We ran GFN1-xTB (tight binding) on face-centered cubic Pt ((110) in-plane biaxial strain of -0.5%) and found that its cell volume per atom is 17.3 Å³/atom. As measured, unstrained Pt (Fm-3m) has a volume of 15.08 Å³/atom (diffraction).